| Compound | Space group | Theory | Result | experiment |
|---|---|---|---|---|
| Bi2ZnB2O7 | Pba2 | optB88-vdW | lattice constant a 10.887 Å; lattice constant b 11.017 Å; lattice constant c 4.938 Å | a = 10.823, b = 11.016, c = 4.884 Å (293 K, diffraction, on the paper's own axes) |
| austenitic Ni2MnGa | - | OFR2 | lattice constant a 5.727 Å | a = 5.825 Å (L2_1, 298 K) |
| spinel ZnCr2S4 | Fd-3m | revPBE | lattice constant a 10.097 Å | a = 9.986 Å (spinel) |
| Cs2CO3 | P21/c | r2SCANh | lattice constant a 6.096 Å; lattice constant b 10.086 Å; lattice constant c 8.300 Å; cell angle β 97.10 degrees | - |
| strontium indium niobium oxide (Sr2InNbO6) | P21/c | r²SCAN | lattice constant a 5.734 Å; lattice constant b 5.769 Å; lattice constant c 9.947 Å; cell angle β 125.29 degrees | a = 5.733, b = 5.748 Å (X-ray powder diffraction, on the paper's own axes) |
| hcp Co | P63/mmc | BLYP | lattice constant a 2.532 Å; lattice constant c 4.089 Å | a = 2.51, c = 4.1 Å (α, hcp) |
| inverse spinel MgFe2O4 | Imma | vdW-DF3-opt2 | lattice constant a 5.859 Å; lattice constant b 5.963 Å; lattice constant c 8.264 Å | - |
| hexagonal close-packed Ru | - | SCAN | lattice constant a 2.696 Å; lattice constant c 4.243 Å | a = 2.704, c = 4.282 Å (hcp, 298 K) |
| anglesite (PbSO4) | Pnma | revTPSS | lattice constant a 8.500 Å; lattice constant b 5.400 Å; lattice constant c 6.995 Å | a = 8.48 Å (synchrotron powder XRD, on the paper's own axes) |
| CuSiO3·H2O dioptase | - | r2SCANh | lattice constant a 14.555 Å; lattice constant c 7.736 Å | a = 14.597, c = 7.796 Å (diffraction) |
| iron germanide (Fe2Ge3) | P-4c2 | BLYP | lattice constant a 5.649 Å; lattice constant c 9.294 Å | a = 5.585, c = 8.94 Å |
| barium vanadium oxide (BaV6O11) | P63/mmc | B3LYP | lattice constant a 5.874 Å; lattice constant c 13.452 Å | - |